{"formula": "2H-tin disulfide", "case": "isolated sheet, thickness 1 layer", "xc": "PBE+D3(BJ)", "IP [eV]": 6.75, "measured": "SnS2 (P-3m1): ionisation energy = 6.44 eV (single crystal, 300 K, slight surface contamination, possible band bending, XPS)"}
{"formula": "molybdenum dibromide dioxide", "case": "Cl_{O} (site 2 of 2) in a sheet, 12.5% Cl doping", "xc": "HSEsol", "IP [eV]": 6.78}
{"formula": "low-cristobalite gallium phosphate (110)", "case": "thickness t = 9.9 Å", "xc": "GGA-PBE", "IP [eV]": 7.90}
{"formula": "ordered PbS0.5Se0.5 (11-20)", "sg": "R-3m, No. 166", "case": "thickness t = 8.6 Å", "xc": "GGA-PBE", "IP [eV]": 4.71}
{"formula": "ordered Sn0.25Si0.75 (100)", "sg": "C2/m, No. 12", "case": "H-terminated 6.6 Å slab", "xc": "LAK", "IP [eV]": 4.96}
{"formula": "rock-salt potassium fluoride (001)", "case": "thickness t = 15.9 Å", "xc": "DFT-LDA", "IP [eV]": 6.41, "measured": "KF (Fm-3m): ionisation energy = 10.44 eV (photoelectric threshold)"}
{"formula": "antimony telluride", "sg": "R-3m, No. 166", "case": "isolated sheet, layer count 2", "xc": "DFT-LDA", "IP [eV]": 4.71}
{"formula": "4H-silicon carbide (10-10)", "case": "H-terminated 5.4 Å slab", "xc": "DFT-LDA", "IP [eV]": 5.24}
{"formula": "LaOBiS2", "sg": "P4/nmm", "case": "sheet, 1 layer", "xc": "HSE06@PBE", "IP [eV]": 5.41}
{"formula": "tetragonal strontium titanate (100)", "case": "thickness t = 5.5 Å", "xc": "GGA-PBE", "IP [eV]": 5.50, "measured": "SrTiO3 (cubic perovskite, Pm-3m): ionisation energy = 7.5 eV ((001) face, photoelectron spectroscopy)"}
{"formula": "magnesium silicon nitride (11-20)", "sg": "R3m, No. 160", "case": "thickness t = 9.3 Å", "xc": "GGA-PBE", "IP [eV]": 4.73}
{"formula": "KNaGeF6 (110)", "sg": "F-43m, No. 216", "case": "thickness t = 11.7 Å", "xc": "HSE06@PBE", "IP [eV]": 10.21}
{"formula": "rock-salt NaBr", "sg": "Fm-3m", "case": "(110) surface, 4.2 Å film", "xc": "r²SCAN", "IP [eV]": 6.50}
{"formula": "o-silicon phosphide", "case": "isolated sheet, layer count 2", "xc": "LAK", "IP [eV]": 5.86}
{"formula": "GeSb2Se2Te2", "case": "sheet", "xc": "GGA-PBEsol", "remark": "doubtful", "IP [eV]": 5.10}
{"formula": "tungsten disulfide", "sg": "P63/mmc, No. 194", "case": "isolated sheet, layer count 5", "xc": "GGA-PBE", "IP [eV]": 4.93, "measured": "WS2 (R3m): ionisation energy = 5.74 eV (film, 1 layer)"}
{"formula": "Mg3SSeTe (100)", "sg": "Imm2, No. 44", "case": "thickness t = 4.3 Å", "xc": "GGA-PBEsol", "remark": "doubtful: the cells may differ in a second way, such as a distortion that only some of them made, so their differences needn't come from the stated change", "IP [eV]": 5.52}
{"formula": "ordered Mo0.5W0.5Te2", "sg": "C2/m, No. 12", "case": "isolated sheet, thickness 1 layer", "xc": "DFT-LDA", "IP [eV]": 5.11}
{"formula": "vacancy-ordered double perovskite K2PtBr6", "sg": "Fm-3m", "case": "(111) surface, 18.3 Å film", "xc": "DFT-LDA", "IP [eV]": 6.45}
{"formula": "cadmium chloride", "sg": "R-3m, No. 166", "case": "isolated sheet, layer count 2", "xc": "PBE+D3", "IP [eV]": 7.94}
{"formula": "zinc silicate (010)", "sg": "Pbam, No. 55", "case": "thickness t = 9.4 Å", "xc": "r2SCAN+D3(BJ)", "IP [eV]": 5.77}
{"formula": "ordered MoSe0.25S0.75Te", "case": "isolated sheet", "xc": "PBE0@PBE", "remark": "doubtful", "IP [eV]": 6.40}
{"formula": "rhodium(III) oxide (0001)", "sg": "R-3c, No. 167", "case": "thickness t = 9.2 Å", "xc": "optB88-vdW", "IP [eV]": 5.19}
{"formula": "ordered In0.5Ga0.5S", "case": "isolated sheet", "xc": "DFT-LDA", "IP [eV]": 6.44}
{"formula": "ordered SnPtS1.5Se2.5", "sg": "Pm, No. 6", "case": "isolated sheet, layer count 2", "xc": "r2SCAN+rVV10", "remark": "doubtful", "IP [eV]": 5.96}
{"formula": "WMoO4", "case": "sheet", "xc": "rev-vdW-DF2", "IP [eV]": 6.77}
{"formula": "ordered Mg0.5Zn0.5Se (11-20)", "sg": "R3m, No. 160", "case": "thickness t = 8.2 Å", "xc": "PBE0@PBE", "IP [eV]": 7.04}
{"formula": "ordered LiAgCl1.5Br0.5 (11-20)", "sg": "R3m, No. 160", "case": "thickness t = 5.7 Å", "xc": "GGA-PBEsol", "IP [eV]": 5.59}
{"formula": "indium arsenide", "case": "thin film exposing the (110) face, ~13 Å thick", "xc": "HSE", "IP [eV]": 5.23}
{"formula": "ordered WS1.5Se0.5", "sg": "Cm, No. 8", "case": "isolated sheet, layer count 2", "xc": "DFT-LDA", "remark": "doubtful", "IP [eV]": 5.04}
{"formula": "diamond cubic Si", "sg": "Fd-3m", "case": "(111) surface, 12.6 Å film, hydrogen-capped", "xc": "revPBE", "IP [eV]": 4.74}
{"formula": "RbGaF4 (100)", "sg": "I-4m2, No. 119", "case": "thickness t = 11.1 Å", "xc": "HSE06@PBE", "IP [eV]": 10.25}